DFT results

crystal, symmetry, theory, remark, volume [Å^3/atom], measured
monoclinic Pb3Sn2HgTe6, "C2/m, #12", GGA-PBEsol, -, 31.3, -
Fe3Se4, P63/m, GGA-PBEsol, -, 17.2, Fe3Se4 (C2/m): volume 17.70 Å³/atom (diffraction)
tetragonal K2BaPtO4, "I-4m2, #119", SevenNet-0 (machine-learned potential), -, 18.7, -
trigonal BaCrPO6, "P312, #149", r²SCAN, -, 12.8, -
Cu4Ni, I4/mmm, EAM (force field), -, 11.7, -
tetragonal CsZn4As3, "P4/mmm, #123", GGA-PBEsol, -, 22.5, "volume 23.08 Å³/atom (200 K, diffraction)"
rutile zinc fluoride, "P42/mnm, #136", SevenNet-0 (machine-learned potential), -, 12.2, volume 11.55 Å³/atom (diffraction)
orthorhombic Cd3SeTe2, "Immm, #71", CHGNet 0.3.0 (machine-learned potential), doubtful: it relaxed to a cell whose proportions differ from the given one's by over 8%, 28.8, -